LaTaSi$_{3}$, (11-20)-oriented film, about 9 Å thick (on the ordered crystal's own axes) / rev-vdW-DF2 / WF: 4.6 eV
NiAs-type PtSn (P63/mmc) / DFT-PBEsol / DOS within ~0.4 eV of E$_{F}$: 0.354 states/eV per atom
Rb$_{3}$PoH (R-3m), neutral interstitial oxygen atom (O$_{\mathrm{i}}$), 35-atom cell / DSH / computed maximum gap around the Fermi energy: 2.969 eV / computed E$_{LUMO}$ − E$_{HOMO}$: 2.969 eV
Zr2CoSi2 (C2/m), (010) surface, 5.8 Å film / DFT-HSE06 / computed band-gap energy: 0.0 eV
ordered MoS$_{0.5}$Se$_{1.5}$, substitutional chlorine on the selenium site (Cl$_{\mathrm{Se}}$) (site 2 of 3) in a sheet, 1 in 18 / DFT-r2SCAN (remark: doubtful) / WF: 4.3 eV
CaNiAgGe (P4/nmm), (100) surface, 5.9 Å film / DFT-HSE06 / WF: 3.0 eV
wurtz-stannite Ag$_{2}$CdSiS$_{4}$, substitutional tungsten on the cadmium site (W$_{\mathrm{Cd}}$), 1 in 4 / DFT-HSE06 / computed maximum gap around the Fermi energy: 0.811 eV / computed E$_{LUMO}$ − E$_{HOMO}$: 0.553 eV / net spin magnetization integrated over the cell: 2 μ_B / maximum site-projected spin moment: 1.053 μ_B [lab value: undoped Ag2CdSiS4 (Pmn21): band gap = 2.56 eV (powder, diffuse reflectance)]
ordered CdS$_{0.875}$Se$_{0.125}$ (Pmm2), substitutional manganese on the cadmium site (Mn$_{\mathrm{Cd}}$) (site 2 of 6), 1 in 16 / DFT-r2SCAN / length of lattice vector a: 4.168 angstrom / b lattice parameter: 8.339 angstrom / c: 11.76 angstrom / average distance from the dopant site to its 4 nearest neighbors: 2.429 angstrom / change in cell volume per atom: -0.943 %
TiSnSb (Fddd) / r2SCAN+D3(BJ)-ATM / heat of formation: -0.4 eV per atom
Ti4AlGeN2 (P-6m2), (11-20) surface, 4.5 Å film / DFT-r2SCAN / DOS within ~0.2 eV of E$_{F}$: 0.720 states/eV per atom
Ge$_{7}$SbSSe$_{6}$Te (P1), far pair / DFT-HSE06 (remark: doubtful: it includes the strain energy of another functional's geometry) / binding energy E$_{b}$ of the defect pair (negative for attraction): -0.045 eV
KHO (010) surface (P2$_{1}$/c), 9.8 Å film / optB88-vdW / VBM depth below vacuum: 3.9 eV
RaGa$_{2}$Br$_{6}$ (R3) / PET-MAD-S 1.6+D3(BJ) (machine-learned potential) (remark: without LO-TO splitting) / highest Γ-point phonon frequency: 308 1/cm
MgPb$_{2}$SSe$_{2}$ (Imm2), substitutional indium on the lead site (In$_{\mathrm{Pb}}$) (site 2 of 2), 25% In / DFT-r2SCAN / length of lattice vector a: 4.056 angstrom / b lattice parameter: 5.917 angstrom / c: 12.50 angstrom / average distance from the dopant site to its 6 nearest neighbors: 2.947 angstrom / change in cell volume per atom: -2.398 %
La$_{6}$SiGe$_{2}$Se$_{3}$ (P-1), substitutional antimony on the germanium site (Sb$_{\mathrm{Ge}}$), 1 in 6 / optB88-vdW (remark: doubtful: it includes the strain energy of another functional's geometry) / substitution energy E$_{sub}$: -0.9 eV
PtNiF$_{2}$ (11-20) surface (R-3m), 4.2 Å film / r2SCAN+rVV10 / E$_{surf}$: 1.2 J/m2
dimanganese nitride (P-31m), neutral manganese-site vacancy (V$_{\mathrm{Mn}}$), 27-atom cell, Mn-rich / DFT-r2SCAN (remark: doubtful) / ΔE$_{f}$: 1.4 eV
PtSCl$_{2}$ (P-1) / rev-vdW-DF2 (remark: doubtful: two programs disagree under rev-vdW-DF2) / mean atomic volume: 23 Å³/atom
La$_{2}$AsSe (Pmmn), neutral lanthanum-site vacancy (V$_{\mathrm{La}}$) (next to 2 As and 4 Se), 32-atom cell / DFT-r2SCAN / average outward breathing displacement of the defect's nearest neighbours: 0.051 angstrom / largest atomic shift in the host crystal: 0.066 angstrom
PtCu (001) surface (I4$_{1}$/amd), 3.8 Å film / PET-OMat-S (machine-learned potential) / E$_{surf}$: 1.8 J/m2
In5AlAs6 (Pm), neutral As-on-In antisite (site 3 of 5), 24-atom cell, from the pure elements / r2SCAN+SOC (remark: doubtful: it includes the strain energy of another functional's geometry) / ΔE$_{f}$: 2.0 eV
Ni$_{2}$AgAl$_{3}$ (110) surface (P4/mmm), 4.1 Å film / DFT-r2SCAN / WF: 4.6 eV
Sr$_{2}$Rh$_{3}$Sn (R-3m), substitutional barium on the strontium site (Ba$_{\mathrm{Sr}}$), 1 in 8 / r2SCAN+SOC / DOS within ~0.4 eV of E$_{F}$: 0.573 states/eV per atom
Na$_{3}$BrI$_{2}$ (110) surface (I4/mmm), 15.7 Å film / r2SCAN-L / EA: 1.8 eV
Te$_{2}$As$_{2}$S (P-1) / PET-OMat-S (machine-learned potential) (remark: doubtful: it includes the strain energy of another functional's geometry) / heat of formation: 0.0 eV per atom
Mg$_{8}$Au$_{3}$Sn$_{2}$ (110) surface (Cmmm), 7.6 Å film / r2SCAN+D3(BJ) (remark: doubtful: it includes the strain energy of another functional's geometry) / E$_{surf}$: 0.8 J/m2
UAuSb2 (P4/nmm), neutral U vacancy, 32-atom cell / rVV10 / DOS within ~0.4 eV of E$_{F}$: 1.288 states/eV per atom / degree of spin polarisation around E$_{F}$: 9.73 % / net spin magnetization integrated over the cell: 3.206 μ_B / maximum site-projected spin moment: 2.153 μ_B
AuInSn (110) surface (F-43m), 9.3 Å film / PET-OMat-S (machine-learned potential) / E$_{surf}$: 0.4 J/m2
ScRhPtSn (I-4m2) / mBEEF (remark: doubtful: it includes the strain energy of another functional's geometry) / heat of formation: -1.0 eV per atom
ScCoNiGe$_{2}$ (100) surface (I-4m2), 3.8 Å film / DFT-HSE06 (remark: doubtful: it includes the strain energy of another functional's geometry) / E$_{surf}$: 1.5 J/m2
FrCrSe$_{2}$ (11-20) surface (R3m), 5.8 Å film / DFT-PBEsol / E$_{surf}$: 0.4 J/m2
MgTiZn2 (Fm-3m) / PET-MAD-S 1.6 (machine-learned potential) / compression modulus: 77 GPa